Computed values

SevenNet-0 (machine-learned potential) run on orthorhombic Ti₃PbO (Cmcm) (remark: doubtful: it relaxed to a cell whose proportions differ from the given one's by over 8%) finished: volume = 15.5 Å³/atom
r2SCAN run on Ti2Ta3Si4 (P21/c) finished: volume = 15.6 Å³/atom
PET-OMAD-S (machine-learned potential) run on orthorhombic vanadium pentoxide (Pbam) finished: volume = 14.0 Å³/atom; vs lab value: V2O5 (Pmmn): volume = 12.91 Å³/atom (diffraction)
SevenNet-0+D3(BJ) (machine-learned potential) run on C2H9N4O4Sb (Cc) finished: volume = 9.3 Å³/atom
rVV10 run on orthorhombic MgSnO₂ (Imma) finished: volume = 17.5 Å³/atom
LDA run on B2 ScRh finished: volume = 15.7 Å³/atom; vs lab value: volume = 16.45 Å³/atom (diffraction)
PBEsol run on orthorhombic Cr₄Cu₂CN (Pmm2), +1.5% uniaxial strain along [001] (remark: doubtful) finished: volume = 10.2 Å³/atom
PET-OMat-S (machine-learned potential) run on BaGe3Te4 (Pm) finished: volume = 32.6 Å³/atom
PBEsol+D3(BJ) run on CdSnO3 (R32) finished: volume = 12.9 Å³/atom
PBEsol run on monoclinic Co₃PtNi₂ (P2/m), +2.25% uniaxial strain along [010] finished: volume = 11.5 Å³/atom
PBEsol run on Cd3Zn3S2Se4 (Pm), +0.8% biaxial strain in the (001) plane finished: volume = 24.3 Å³/atom
optB88-vdW run on cubic BaCaTaNbO₆ (F4̄3m), +2% uniaxial strain along [001] finished: volume = 13.7 Å³/atom
r2SCAN run on orthorhombic Au₂SiSe₃ (Cmc2₁) finished: volume = 26.8 Å³/atom
PBEsol run on tetragonal AlNb₄Mo₅ (P4/mmm) finished: volume = 16.0 Å³/atom
PBEsol run on tetragonal Hf₅Pt₄Au (P4/mmm) finished: volume = 18.1 Å³/atom
GFN1-xTB (tight binding) run on trigonal NbW₂MoS₈ (P3m1), +2.4% uniaxial strain along [1-100] (remark: doubtful: it relaxed to a cell whose proportions differ from the given one's by over 8%) finished: volume = 17.3 Å³/atom